First-principles data

| formula | symmetry | case | functional | remark | result | experiment |
|---|---|---|---|---|---|---|
| triclinic GaCsCl3 | #2 | - | DFT-PBEsol | doubtful | orientationally averaged effective hole mass (harmonic average) 1.881 m₀ | - |
| hexagonal SnAgNi2 | #194 | - | DFT-HSE06 | without LO-TO splitting | highest optical phonon frequency at Γ 230 1/cm | - |
| CoNi2In2 | P3m1 | - | DFT-PBEsol | - | total magnetic moment per atom 0.23 μ_B/atom | - |
| monoclinic Cd4ZnSSeTe3 | #8 | - | MACE-MPA-0 (machine-learned potential) | without LO-TO splitting | highest optical phonon frequency at Γ 244 1/cm | - |
| monoclinic Ga2In2TeSeS2 | #8 | - | SCAN | doubtful: it includes the strain energy of another functional's geometry | formation energy -0.57 eV atom⁻¹ | - |
| cubic RhHfLiGe | #216 | - | MS1 | - | average electron effective mass 0.52 m₀ | - |
| trigonal MoTaS3Te | #156 | - | HSE06+D3(BJ) | - | bulk modulus B 57 GPa | - |
| CaCuGa3 | F222 | - | DFT-r2SCAN | - | unit cell dimension a 5.820 Å; b-axis lattice constant 5.848 Å; ρ_calc 5.687 g/cm3; average nearest-neighbor distance 2.633 Å; mean bond length at the Cu site for 4-fold coordination 2.517 Å | - |
| tetragonal BaCa4Te5 | #139 | - | r²SCAN+rVV10 | - | orientationally averaged effective hole mass (harmonic average) 0.361 m₀ | - |
| tetragonal aluminum monoxide (AlO) | #139 | - | evGW0@r²SCAN | - | calculated bandgap energy 4.54 eV | - |
| monoclinic Hf2GeSiO8 | #12 | - | DFT-PBEsol | without LO-TO splitting | highest optical phonon frequency at Γ 821 1/cm | - |
| rhombohedral PdLaAs2 | #166 | - | DFT-PBEsol | - | bulk modulus B 98 GPa | - |
| PbZn4Se3Te2 | R3m | on the lattice of CdZn4Se3Te2 | PBEsol+D3 | - | calculated smallest valence-to-conduction band gap at the same k-point 0.764 eV | - |
| tetragonal Mg2NaCsSb2 | #99 | - | DFT-PBEsol | - | frequency of the lowest Γ-point optical mode (negative values denote imaginary frequencies) 55.06 1/cm | - |
| rhombohedral PbAg5 | #155 | - | AM05 | - | density of electronic states g(E) within roughly 0.2 eV on either side of the Fermi level 0.269 states/eV per atom | - |
| rhombohedral Bi3SbSe2Te4 | #160 | - | SevenNet-l3i5+D3(BJ) (machine-learned potential) | - | formation energy -0.27 eV atom⁻¹ | - |
| cubic GaIrRuV | #216 | 4.5 GPa | DFT-HSE06 | - | total magnetic moment per atom 0.25 μ_B/atom | - |
| cubic IrCaRbH6 | #216 | - | DFT-HSE06 | - | calculated bandgap energy 4.42 eV | - |
| rhombohedral IrLa6O12 | #148 | +2.4% [0001] uniaxial strain, lateral dimensions fixed | DFT-HSE06 | without LO-TO splitting | highest optical phonon frequency at Γ 683 1/cm | - |
| monoclinic NbTaBa2O7 | #8 | - | MACE-MPA-0+D3(BJ) (machine-learned potential) | - | volume per atom 20.7 Å³ per atom | - |
| tetragonal GaCdBaGe2 | #119 | - | DFT-HSE06 | - | calculated bandgap energy 0.00 eV | - |
| D022 Pt3Ta | #139 | - | DFT-PBEsol | - | elastic Debye temperature θD 330.8 K | - |
| Hf2SSe3 | P-3m1 | - | r²SCAN+rVV10 | - | volume per atom 24.6 Å³ per atom | - |
| SiC | P42/mnm | -2% uniaxial strain along [100] | Tersoff (force field) | - | volume per atom 10.4 Å³ per atom | unstrained SiC (R3m): volume = 10.35 Å³/atom (diffraction) |